DFT results

Ni2PdS4 in Cmmm
functional: DFT-PBEsol
volume per atom: 15 Å^3/atom

Mg3Zn4O7 in R3m, under biaxial strain of +3% in the (0001) plane
functional: DFT-r2SCAN
volume per atom: 12 Å^3/atom

SrPt2ZnGa in I-4m2
functional: DFT-r2SCAN
volume per atom: 20 Å^3/atom

Cs3As in Fm-3m
functional: AM05
volume per atom: 42 Å^3/atom
experiment: Cs3As (P63cm): volume = 46.77 Å³/atom (293 K, diffraction)

BaNi2Sn2O7 in I4/mmm
functional: DFT-PBEsol
remark: not the ground state
volume per atom: 12 Å^3/atom

InGa5B2N8 in R3m
functional: DFT-PBEsol
volume per atom: 10 Å^3/atom

MgZn5Te6 in P3m1
functional: PBEsol+U
volume per atom: 28 Å^3/atom

CuGePAs in R3m
functional: PET-OMat-S (machine-learned potential)
volume per atom: 21 Å^3/atom

WTeCl4 in P-1
functional: HSE06+D3(BJ)
volume per atom: 26 Å^3/atom

Ru2Ga3 in I4/mmm
functional: r2SCAN-L
volume per atom: 14 Å^3/atom

MgHfN2 in R-3m, under 5 GPa
functional: DFT-HSE06
volume per atom: 11 Å^3/atom

Mg2Pb2SnS5 in R3m, at 3 GPa
functional: r2SCAN+SOC
volume per atom: 22 Å^3/atom

L12 Fe3Pt in Pm-3m
functional: MS-B86bl
volume per atom: 13 Å^3/atom
experiment: volume = 12.97 Å³/atom (diffraction)

La4NiPt3Si4 in C2, under 0.5 GPa
functional: DFT-HSE06
volume per atom: 22 Å^3/atom

SnGe4Pb7 in P3m1
functional: HISS
volume per atom: 28 Å^3/atom

CdZn4SSe4 in Imm2
functional: Stillinger-Weber (force field)
volume per atom: 23 Å^3/atom

In2Al5As6Sb in R3m, under biaxial strain of -2.25% in the (0001) plane
functional: DFT-PBEsol
volume per atom: 24 Å^3/atom

Y3Ga in Pm-3m
functional: DFT-r2SCAN
volume per atom: 27 Å^3/atom

InGa3P2As2 in P3m1, at 1 GPa
functional: vdW-DF2
volume per atom: 25 Å^3/atom

TiAuAl in I4mm
functional: PET-OMAD-S (machine-learned potential)
volume per atom: 16 Å^3/atom

BSi2P in I-42d, under 2 GPa
functional: PET-MAD-S 1.6 (machine-learned potential)
volume per atom: 15 Å^3/atom

PbSn2ZnTe4 in C2/m
functional: DFT-HSE06
volume per atom: 31 Å^3/atom

CsAlSi in P63/mmc
functional: PET-OMAD-S (machine-learned potential)
volume per atom: 32 Å^3/atom

MgCaS2 in R-3m
functional: DFT-PBEsol
volume per atom: 20 Å^3/atom